DFT results

## NaMn2O4 (Pnma)
r2SCAN meta-GGA results
calculated bandgap: 0.64 eV

## Bi2In2Te5 (Cm)
HSEsol results
calculated bandgap: 0.00 eV

## orthorhombic La$_{3}$FeO$_{6}$ (Cmc2$_{1}$)
HSE06 hybrid DFT results
calculated bandgap: 4.30 eV

## YSc(PO4)2 (I-4m2)
HSE06 hybrid DFT results
calculated bandgap: 6.28 eV

## monoclinic Al$_{3}$BN$_{4}$ (Cm)
HSE06 hybrid DFT results
calculated bandgap: 5.29 eV

## tetragonal Ca$_{3}$UAs$_{4}$ (I4/mmm)
HSE06 hybrid DFT results
calculated bandgap: 1.03 eV

## monoclinic CaMg$_{3}$Si$_{4}$O$_{12}$ (C2)
HSE06 hybrid DFT results
calculated bandgap: 6.73 eV

## KSc2F7 (Cmmm)
HSE06 hybrid DFT results
calculated bandgap: 8.36 eV

## hexagonal Zr$_{4}$SiC$_{3}$ (P6$_{3}$/mmc)
r2SCAN meta-GGA results
calculated bandgap: 0.00 eV

## hexagonal SrPt$_{2}$B (P6$_{2}$22)
r2SCAN meta-GGA results
calculated bandgap: 0.00 eV

## rock salt MgS
GW (G0W0@HSE06) results
calculated bandgap: 4.96 eV

## triclinic CuZnMo$_{2}$O$_{8}$ (P1)
r2SCAN+U results
calculated bandgap: 2.16 eV

## gamma-LiAlO$_{2}$
HSE06 hybrid DFT results
calculated bandgap: 6.55 eV

## trigonal Tl$_{4}$V$_{2}$O$_{7}$ (P$\bar{3}$m1)
DD-RSH-CAM with spin-orbit coupling results
calculated bandgap: 3.64 eV

## scheelite-type BaWO4 (I41/a)
GW (G0W0@HSE06) results
calculated bandgap: 7.67 eV

## monoclinic CsK$_{2}$AlO$_{3}$ (C2/m)
HSE06 hybrid DFT results
calculated bandgap: 4.51 eV

## orthorhombic Sr$_{2}$PF (Pmmn)
HSE06 hybrid DFT results
calculated bandgap: 1.60 eV

## 2H-LiTaS$_{2}$
HSE06 hybrid DFT results
calculated bandgap: 1.14 eV

## monoclinic LaVOTe$_{2}$ (C2/m)
r2SCAN+rVV10 results
calculated bandgap: 0.00 eV

## tetragonal CdAs$_{2}$ (I4$_{1}$22)
HSE06 hybrid DFT results
calculated bandgap: 0.92 eV
experiment: band gap = 1.0 eV (298 K)

## KZnAs (P63/mmc)
HSE06 hybrid DFT results
calculated bandgap: 1.16 eV

## cubic As (I2$_{1}$3)
HSE06 hybrid DFT results
calculated bandgap: 1.17 eV
experiment: As (amorphous): band gap = 1.18 eV (300 K)

## wurtzite-stannite Li$_{2}$CdGeS$_{4}$
an optimally tuned hybrid with spin-orbit coupling results
calculated bandgap: 4.31 eV
experiment: optical gap = 3.1 eV (at an unstated temperature, by diffuse reflectance)

## rhombohedral BiMg$_{2}$FeO$_{6}$ (R3)
HSE06 hybrid DFT results
calculated bandgap: 2.67 eV

## G-phase Ti$_{6}$Co$_{7}$Al$_{16}$
r2SCAN meta-GGA results
calculated bandgap: 0.00 eV

## rhombohedral BiScO$_{3}$ (R3c)
HSE06 hybrid DFT results
calculated bandgap: 4.46 eV

## high-temperature clinoenstatite (MgSiO3) (C2/c)
HSE06 hybrid DFT results
calculated bandgap: 6.62 eV
experiment: MgSiO3 (enstatite, Pbca): band gap = 8.8 eV (300 K, normal-incidence specular reflectance)

## monoclinic NdRuBr (C2/m)
HSE06 hybrid DFT results
remark: 4f levels left out
calculated bandgap: 0.00 eV

## Li2SbF5 (Cm)
r2SCAN meta-GGA results
calculated bandgap: 5.69 eV

## double perovskite Ba2YSbO6 (Fm-3m)
HSE06 hybrid DFT results
calculated bandgap: 5.73 eV

## ZnRh$_{2}$O$_{4}$ spinel
DD-RSH-CAM with spin-orbit coupling results
calculated bandgap: 3.72 eV
experiment: optical gap = 2.1 eV (absorption onset, p-type)

## monoclinic Mg$_{2}$Cd$_{2}$TeSe$_{3}$ (C2)
r2SCAN+rVV10 results
calculated bandgap: 1.95 eV